Calculated properties

* PbTiBr6, two-dimensional structure, uniaxially strained by +0.8% along a shortest lattice vector: PBE IP 6.6 eV
* monoclinic CuGaSSe (Cc, monoclinic): PBE conduction-band effective mass 0.07 m_0
* alpha-magnesium antimonide: PBE average volume per atom 27 Å^3/atom; vs observed: volume 26.18 Å³/atom (diffraction)
* buetschliite (K2CaC2O6), -1.5% equibiaxial strain in (0001), other strain components zero: LDA theoretical bandgap energy 4.3 eV
* monoclinic Ga2AlBN4 (Cm, monoclinic): MACE-MPA-0 (machine-learned potential) lowest optical phonon frequency at Γ (imaginary shown as negative) -216.2 cm-1
* hexagonal BaVSe3, under biaxial strain of -3% in the (0001) plane: MACE-MPA-0 (machine-learned potential) average volume per atom 24 Å^3/atom; vs observed: unstrained BaVSe3 (P63/mmc): volume 24.87 Å³/atom (diffraction)
* rhombohedral In2Al3P2As3 (R3m, rhombohedral): r²SCAN hole conductivity effective mass (directional harmonic mean) 0.271 m_0
* orthorhombic Hf2ZrNbO8 (Pmm2, orthorhombic), +1.6% equibiaxial strain in (001), other strain components zero: PBE theoretical bandgap energy 0.0 eV